DFT results

VFe₂AgO₆ (Fdd2, no. 43)
functional: DFT (PBE)
theoretical VBM–CBM gap: 1.00 eV

RaBa2Th3O9 (P-3m1)
functional: HSE06 hybrid DFT
theoretical VBM–CBM gap: 4.53 eV

antifluorite dicalcium germanide
functional: DFT (PBE)
theoretical VBM–CBM gap: 0.58 eV

MgRa₂PoO₆ (Fm3̄m, no. 225)
functional: r2SCAN meta-GGA
theoretical VBM–CBM gap: 0.82 eV

rhombohedral bismuth iodide
functional: G0W0 with spin-orbit coupling
theoretical VBM–CBM gap: 2.34 eV
measured: band gap = 1.7 eV

PtKrF₆ (P1̄, no. 2)
functional: r2SCAN meta-GGA
theoretical VBM–CBM gap: 0.00 eV

rocksalt potassium fluoride
functional: HSE06 hybrid DFT
theoretical VBM–CBM gap: 8.10 eV
measured: band gap = 10.9 eV

TiNa₂O₃ (Cmcm, no. 63)
functional: r2SCAN meta-GGA
theoretical VBM–CBM gap: 3.67 eV

ReGdN₃ (P6₃/mmc, no. 194)
functional: r2SCAN meta-GGA
theoretical VBM–CBM gap: 0.00 eV

AgLuPbF₆ (P6̄, no. 174)
functional: PBE0
theoretical VBM–CBM gap: 6.27 eV

alpha-rubidium tetrafluoroaluminate (P4/mbm, no. 127)
functional: HSE06 hybrid DFT
theoretical VBM–CBM gap: 9.35 eV

BiZrY (I4/mmm, no. 139)
functional: r2SCAN meta-GGA
theoretical VBM–CBM gap: 0.00 eV

Mg3NiO4 (Pm-3m)
functional: r2SCAN meta-GGA
theoretical VBM–CBM gap: 2.82 eV

VK₂RbO₄ (Ccc2, no. 37)
functional: HSE06 hybrid DFT
theoretical VBM–CBM gap: 5.55 eV

AuSbF₈ (P1̄, no. 2)
functional: r2SCAN+D4
theoretical VBM–CBM gap: 2.56 eV

CaRu2 (Fd-3m)
functional: r2SCAN meta-GGA
theoretical VBM–CBM gap: 0.00 eV

AlZn₂LiS₄ (I4̄, no. 82)
functional: DD-RSH-CAM with spin-orbit coupling
theoretical VBM–CBM gap: 4.89 eV

NaFeF4 (P-1)
functional: DFT (PBE)
theoretical VBM–CBM gap: 0.10 eV

Cr₃Te₂Se₂ (C2/m, no. 12)
functional: DFT (PBE)
theoretical VBM–CBM gap: 0.00 eV

cubic silver(I) phosphate
functional: HSE06 hybrid DFT
theoretical VBM–CBM gap: 1.77 eV

MgSiO₃ (magnesium metasilicate) (Pm3̄m, no. 221)
functional: r2SCAN meta-GGA
theoretical VBM–CBM gap: 3.56 eV
measured: MgSiO3 (enstatite, Pbca): band gap = 8.8 eV (300 K, normal-incidence specular reflectance)

AlFeLiH₆ (F4̄3m, no. 216)
functional: HSE06 hybrid DFT
theoretical VBM–CBM gap: 4.14 eV

RbCl (Pm-3m)
functional: HSE06 hybrid DFT
theoretical VBM–CBM gap: 6.19 eV
measured: RbCl (Fm-3m): band gap = 8.5 eV

AuKTe₂ (P4/mbm, no. 127)
functional: r2SCAN+rVV10
theoretical VBM–CBM gap: 0.79 eV